First-principles data

[DFT (r2SCAN)] L12 TiPt3 in Pm-3m: formation energy = -0.9 eV per atom
[rev-vdW-DF2] LaPtI in P-3m1, #164, (0001) biaxial strain, ε = +2.25%: total energy per atom referenced to zero strain = 7.441 meV/atom, mean in-plane stress (negative in compression) = 1.686 GPa
[WC] NiSi in Immm, #71: DOS near E_F (about ±0.2 eV) = 0.511 states/eV per atom, avg. Fermi velocity v_F = 4.373 10⁵ m/s
[DFT (r2SCAN)] Hf2SnN in R3m, #160: cell volume per atom = 17 Å³/atom
[hybrid DFT (HSE06)] KNi2Se2 in I4/mmm, #139, at a pressure of 8 GPa: DOS near E_F (about ±0.2 eV) = 0.605 states/eV per atom
[r2SCAN+D3(BJ)-ATM] CuAlTe2 in I-42d, #122, (100) biaxial strain, ε = -1.5%: cell volume per atom = 27 Å³/atom
[PBEsol+SOC] MnCoRuSn in Pmmm, #47: DOS near E_F (about ±0.2 eV) = 0.589 states/eV per atom, largest atomic spin magnetic moment = 3.260 μB, largest orbital moment magnitude on any atom = 0.033 μB
[DFT (PBEsol)] RbCdYBr3Cl3 in P1, #1: cell volume per atom = 34 Å³/atom
[PBEsol+D3(BJ)] Sb2Se2Te in R3m, #160, +1% uniaxial strain parallel to [0001]: total energy per atom referenced to zero strain = 0.418 meV/atom, applied uniaxial stress (σ > 0 for tension) = 0.506 GPa
[DFT (PBEsol)] ZrPtAg2 in Cmcm, #63: bulk modulus B_0 = 138 GPa
[hybrid DFT (HSE06)] Sc2O2S in P-3m1, #164, (0001) biaxial strain, ε = +3%: calculated band gap = 3.4 eV
[DFT (r2SCAN)] ZrV2N3 in R32, #155: ρ_ab (phonon-limited, 300 K) = 173.5 micro-ohm cm, ρ_c (phonon-limited, 300 K) = 74.48 micro-ohm cm, λ = 0.623, electron mean free path (EMFP) at room temperature = 1.730 nm
[r2SCAN+D3(BJ)-ATM] YScCu2O2Se2 in P4mm (remark: doubtful): directionally averaged hole effective mass (harmonic mean) = 0.638 m0
[HISS] Ca4MgTe3S2 in Imm2, #44: calculated band gap = 2.8 eV
[hybrid DFT (HSE06)] Sr6HfO8 in Fm-3m, #225: calculated minimum direct band gap = 5.137 eV
[r2SCAN+SOC] Ta3AlC2 MAX phase, +0.5% uniaxial strain parallel to [0001]: cell volume per atom = 13 Å³/atom; vs experimental value: unstrained Ta3AlC2 (P63/mmc): volume = 13.18 Å³/atom (293 K, diffraction)
[rev-vdW-DF2] MoPt2-type VPt2, (010) biaxial strain, ε = -2.25%: DOS near E_F (about ±0.2 eV) = 0.654 states/eV per atom, avg. Fermi velocity v_F = 4.993 10⁵ m/s, total energy per atom referenced to zero strain = 16.80 meV/atom, mean in-plane stress (negative in compression) = -8.681 GPa
[DFT (r2SCAN)] PtNiGeSi in Pmm2, at 2.5 GPa (remark: without LO-TO splitting): highest-frequency Γ mode without LO–TO splitting = 404 cm⁻¹
[hybrid DFT (HSE06)] CoAu5 in Cmmm, #65 (remark: not the ground state): cell volume per atom = 17 Å³/atom
[PET-OMat-S (machine-learned potential)] NaAg3Li2Sb2 in P3m1, #156 (remark: doubtful: the cell and its end members may not have kept one structure): mixing energy relative to Na2LiSb and Ag2LiSb in the P63/mmc structure = -1.106 meV/atom
[MACE-MPA-0+D3(BJ) (machine-learned potential)] InGaS3 in Cmc21, -3% uniaxial strain along [100], other dimensions held: lowest zone-centre optic mode frequency (negative when imaginary) = 46.18 cm⁻¹
[MACE-MPA-0 (machine-learned potential)] NaPVO4 in I-4, #82, at the lattice parameters of NaBVO4 (remark: without LO-TO splitting): highest-frequency Γ mode without LO–TO splitting = 1065 cm⁻¹
[DFT (r2SCAN)] KInO2 in P63/mmc: lowest zone-centre optic mode frequency (negative when imaginary) = 54.77 cm⁻¹, orientation-averaged phonon thermal conductivity at room temperature = 10.15 W/m·K, κ_ph(300 K) perpendicular to the c axis = 12.35 W/m·K, isotropic average of the lattice thermal conductivity tensor at room temperature in the absence of isotopic disorder = 10.23 W/m·K
[MACE-MPA-0 (machine-learned potential)] Pb6SiO8 in F-43m, #216: Hill shear modulus = 16.99 GPa, VRH Young's modulus = 43.40 GPa, elastic modulus C11 = 48.46 GPa, elastic modulus C12 = 24.49 GPa, elastic modulus C44 = 21.46 GPa, Poisson's ratio (Hill) = 0.277
[DFT (r2SCAN)] Sr2ThLi2Te5 in C2/m, #12: lowest zone-centre optic mode frequency (negative when imaginary) = 44.18 cm⁻¹, average electronic part of the relative permittivity = 6.485, long-wavelength refractive index n_∞ averaged over polarisation directions = 2.547
[rMS-RPBEl] LaTi2In3 in P4/mmm (remark: doubtful: it includes the strain energy of another functional's geometry): formation energy = -0.3 eV per atom
[AM05] Ca2P2O7 in C2/m, #12: directionally averaged hole effective mass (harmonic mean) = 2.411 m0
[DFT (r2SCAN)] CaZnGeSe4 in I-4: calculated band gap = 2.3 eV
[DFT-LDA] WTe2 in R3m, #160 (remark: without LO-TO splitting): highest-frequency Γ mode without LO–TO splitting = 239 cm⁻¹
[DFT (PBEsol)] YScIn2N4 in P2/m, #10: bulk modulus B_0 = 183 GPa
[LAK] Ti2CuSn in P4/mmm, #123: cell volume per atom = 17 Å³/atom
[DFT (PBEsol)] RbSbTe2 in R-3m, #166 (remark: without LO-TO splitting): highest-frequency Γ mode without LO–TO splitting = 154 cm⁻¹